CB4Cl6O [R3m], +4.5% shear strain between [0001] and [11-20] | rVV10 | theoretical minimum direct band gap: 3.978 eV
PtRh2V3 [P4/mmm] | MACE-MPA-0 (machine-learned potential) | frequency of the lowest Γ-point optical mode (negative values denote imaginary frequencies): 71.57 cm-1
AsAl2CNO [R-3m] | hybrid DFT (HSE06) | theoretical VBM–CBM gap: 0.00 eV
B2 RuAl [Pm-3m], +1.6% biaxial strain in the (110) plane, other dimensions held | MACE-MPA-0 (machine-learned potential) | E_strain: 9.338 meV atom⁻¹ | mean biaxial stress (tension positive): 6.544 GPa
Ag2Co3Cu2 [C2/m] | SOGGA | magnetic moment: 0.68 μB/atom
AlGaHgSe3Te [P1] | DFT (r2SCAN) | electron band mass: 0.17 mₑ
ordered MnCl0.5I2.5 [Amm2] | rev-vdW-DF2 | mean atomic volume: 32.2 Å³/atom
Pt3Ir2PdNi6 [Pmm2] | PET-OMat-S (machine-learned potential) | bulk modulus K: 217 GPa
Au2CuSn4 [C2/m] | DFT-PBEsol | density of states within about 0.2 eV of the Fermi energy: 0.331 states/eV per atom
V6MnCo [Cmmm], -0.75% biaxial strain in the (010) plane | DFT (r2SCAN) | first-shell Co bond distance (max.): 2.524 angstrom | out-of-plane strain ε⊥ for the (010) orientation: 0.500 %
BW2 [I4/mcm], -2.25% uniaxial strain along [001] | MACE-MPA-0 (machine-learned potential) | mean atomic volume: 12.2 Å³/atom; vs lab value: unstrained BW2 (I4/mcm): volume = 12.26 Å³/atom (diffraction)
Fe3Ni5 [R-3m], +1.6% biaxial strain in the (0001) plane, other dimensions held | MEAM (force field) | E_strain: 7.527 meV atom⁻¹ | mean biaxial stress (tension positive): 6.345 GPa